Calculated properties

DFT (LDA) run on intermetallic Co6PtPd [P4/mmm, No. 123] finished: magnetic moment = 1.32 μB/atom
TPSS run on hafnium zirconium titanium nitride HfZrTiN3 [C2/m, No. 12], +1% equibiaxial strain in (001) finished: calculated band gap = 0.00 eV
DFT (PBEsol) run on intermetallic AgIn2Sn2 [I4mm, No. 107] (remark: without LO-TO splitting) finished: highest zone-center phonon = 112 cm-1
DFT (r2SCAN) run on Cd3SSe2 [R3, No. 146] finished: lattice constant a = 7.418 Å, lattice constant c = 20.95 Å, density = 5.263 g/cm³, mean distance to the nearest neighbour = 2.593 Å, shortest distance from Se to its first shell of neighbours = 2.638 Å, longest distance from Se to its first shell of neighbours = 2.669 Å
HSE06@PBE run on Zn2GeSiN4 [Pc, No. 7], +2.25% equibiaxial strain in (001) finished: calculated band gap = 3.81 eV
DFT (PBE) run on Li2SbNbO6 [R-3] finished: formation energy = -2.05 eV/atom
DFT (LDA) run on Tl3BrI2 [P4/mmm, No. 123] finished: electron effective mass = 0.26 m_e
GLLB-SC run on Mg2SSe [P-4m2, No. 115] finished: calculated band gap = 5.39 eV
DFT (PBEsol) run on Sc2GeSiO7 [Cm, No. 8], +3% equibiaxial strain in (001) finished: lattice constant a = 6.672 Å, lattice constant b = 8.871 Å, lattice constant c = 4.698 Å, density = 3.720 g/cm³, mean distance to the nearest neighbour = 1.762 Å, shortest distance from Ge to its first shell of neighbours = 1.741 Å
rigid-ion Morse (force field) run on rutile tin dioxide [P4_2/mnm, No. 136], initial symmetry Pnnm finished: bulk modulus = 214 GPa [experimental value: bulk modulus 203 GPa (polycrystal, ultrasonic)]
PET-OMAD-S (machine-learned potential) run on GaBP2 [P-4m2, No. 115] finished: elastic constant C44 = 86.61 GPa, Poisson's ratio (Hill average) = 0.245, Vickers hardness (empirical estimate) = 10.63 GPa, longitudinal speed of sound in a polycrystal = 7.372 km/s, transverse speed of sound in a polycrystal = 4.284 km/s, elastic Debye temperature = 568.6 K
revPBE run on RbAlPBr [Cc] finished: electron effective mass = 0.32 m_e
HSE06@PBE run on Zn4Te3S [Cm, No. 8], under uniaxial strain of +3% in the [010] direction, other dimensions fixed finished: calculated smallest direct gap = 1.400 eV
revPBE run on LaBiAl2O6 [R32] (remark: doubtful: it includes the strain energy of another functional's geometry) finished: formation energy = -2.45 eV/atom
DFT (LDA) run on HgSiSb2 [R3m, No. 160] finished: density of states within about 0.2 eV of the Fermi level = 0.356 states/eV per atom, mean Fermi velocity = 4.401 10⁵ m/s
DFT (r2SCAN) run on gallium aluminum nitride Ga2AlN3 [Imm2, No. 44], +1% uniaxial deformation along [010] finished: static dielectric constant = 9.3
MACE-MPA-0 (machine-learned potential) run on manganese zinc sulfide MnZnS2 [Cm, No. 8] finished: shear modulus (Hill average) = 17.01 GPa, Young's modulus (Hill average) = 46.31 GPa, highest zone-centre vibration of the computed cell = 300.9 cm⁻¹, Poisson's ratio (Hill average) = 0.361, longitudinal speed of sound in a polycrystal = 4.630 km/s, transverse speed of sound in a polycrystal = 2.160 km/s
PBE+D3 run on trigonal tellurium [P3_221, No. 154] finished: bulk modulus = 33 GPa [experimental value: bulk modulus 23.3 GPa (298 K)]
DFT (PBE) run on potassium rubidium manganese fluoride KRbMn2F6 [Fm-3m, No. 225], +2.25% equibiaxial strain in (001) finished: magnetic moment = 0.00 μB/atom
DFT (PBE) run on potassium lanthanum hafnium oxide K2La2Hf3O10 [I4/mmm, No. 139], at the lattice parameters of K2La2Ti3O10 finished: electron effective mass = 0.81 m_e
DFT (PBEsol) run on intermetallic SnGa [P6_3mc, No. 186] finished: density of states at the Fermi level = 0.406 states/eV per atom, mean Fermi velocity = 8.918 10⁵ m/s
DFT (r2SCAN) run on silica (SiO2) [C222_1, No. 20], under uniaxial strain of +3% in the [001] direction, other dimensions fixed finished: energy relative to the unstrained cell = 2.286 meV/atom, uniaxial stress, positive in tension = 1.900 GPa
DFT (PBEsol) run on Ga2AsN [Cm, No. 8] finished: calculated band gap = 0.41 eV
r²SCAN+D3(BJ) run on WNbSe2Te2 [P3m1] finished: volume = 23.8 Å³/atom